Computed values

HSE06+D3 predicts that α-CO in P2_13 (under 0.5 GPa pressure) (remark: without LO-TO splitting) has a highest zone-center phonon of 2237 cm⁻¹. In experiments on CO (P213) at ambient pressure, the highest zone-centre phonon is 2139 cm⁻¹ (Raman scattering).

GFN1-xTB (tight binding) predicts that rhombohedral In3Ga4P4As3 in R3m (remark: without LO-TO splitting) has a highest zone-center phonon of 345 cm⁻¹.

rVV10 predicts that PdGeSe4 in P2/m (remark: without LO-TO splitting) has a highest zone-center phonon of 232 cm⁻¹.

PET-OMAD-S+D3(BJ) (machine-learned potential) gives monoclinic InGa5Te3Se3 in Cm (uniaxially strained by +1% along [010]) (remark: without LO-TO splitting) a highest zone-center phonon of 287 cm⁻¹.

PET-OMat-S (machine-learned potential) predicts that monoclinic V5Ni in P2/m (+1.5% (001) biaxial strain) (remark: without LO-TO splitting) has a highest zone-center phonon of 283 cm⁻¹.

PET-MAD-S 1.6 (machine-learned potential) predicts that orthorhombic Sr2CuO3 in Immm (uniaxially strained by -2% along [001]) (remark: without LO-TO splitting) has a highest zone-center phonon of 512 cm⁻¹.

r²SCAN+D3(BJ)-ATM predicts that FrScSe2 in R-3m (on the lattice of FrLuSe2) (remark: without LO-TO splitting) has a highest zone-center phonon of 251 cm⁻¹.

rVV10 gives ZrPt2S2Se4 in P3m1 (remark: without LO-TO splitting) a highest zone-center phonon of 299 cm⁻¹.

r2SCAN meta-GGA gives Hf3Si2 in P4/mbm (+0.5% biaxial strain in the (001) plane) (remark: without LO-TO splitting) a highest zone-center phonon of 410 cm⁻¹.

DFT (PBEsol) gives BaSr2ZnSi2O8 in P-3m1 (-2.25% biaxial strain in the (11-20) plane) (remark: without LO-TO splitting) a highest zone-center phonon of 1025 cm⁻¹.

BEEF-vdW predicts that monoclinic ordered Cd0.25Zn0.5Hg0.25Se0.25Te0.75 in Cm (remark: without LO-TO splitting) has a highest zone-center phonon of 175 cm⁻¹.

r2SCAN meta-GGA gives cubic ZnV2N4 in Fd-3m (keeping the ZnTa2N4 lattice) (remark: without LO-TO splitting) a highest zone-center phonon of 646 cm⁻¹.

DFT (PBEsol) predicts that orthorhombic ZrTa2Pd3Zn6 in Imm2 (remark: without LO-TO splitting) has a highest zone-center phonon of 227 cm⁻¹.

SevenNet-l3i5 (machine-learned potential) gives tetragonal MgPt2In in I4/mmm (+3% biaxial strain parallel to (001), zero out-of-plane strain) (remark: without LO-TO splitting) a highest zone-center phonon of 230 cm⁻¹.

PET-OMat-S (machine-learned potential) predicts that orthorhombic TiNb2Mo3 in Cmmm (remark: without LO-TO splitting) has a highest zone-center phonon of 225 cm⁻¹.

r2SCAN meta-GGA gives tetragonal TaVMoRu in P4mm (+0.5% (100) biaxial strain) (remark: without LO-TO splitting) a highest zone-center phonon of 308 cm⁻¹.

PET-OMAD-S (machine-learned potential) gives rhombohedral ordered Mg0.4Cd0.6S0.2Te0.8 in R3m (remark: without LO-TO splitting) a highest zone-center phonon of 289 cm⁻¹.

r2SCAN meta-GGA gives triclinic KGaSnSeS3 in P1 (keeping the KGaGeSeS3 lattice) (remark: without LO-TO splitting) a highest zone-center phonon of 370 cm⁻¹.

HISS predicts that YCuOTe in P4/nmm (remark: without LO-TO splitting) has a highest zone-center phonon of 503 cm⁻¹.

vdW-DF2 gives Rh3P3I5Br in P31m (remark: without LO-TO splitting) a highest zone-center phonon of 370 cm⁻¹.

r2SCAN meta-GGA gives Sn2GePb5 in R3m (remark: without LO-TO splitting) a highest zone-center phonon of 179 cm⁻¹.

HSE06 hybrid DFT predicts that hexagonal NaAlAsH in P6_3mc (keeping the NaAlPH lattice) (remark: without LO-TO splitting) has a highest zone-center phonon of 1697 cm⁻¹.

GFN1-xTB (tight binding) gives trigonal InGa5P6 in P3m1 (remark: without LO-TO splitting) a highest zone-center phonon of 368 cm⁻¹.

r2SCAN meta-GGA predicts that vacancy-ordered double perovskite Cs2HfBr6 in Fm-3m (remark: without LO-TO splitting) has a highest zone-center phonon of 200 cm⁻¹.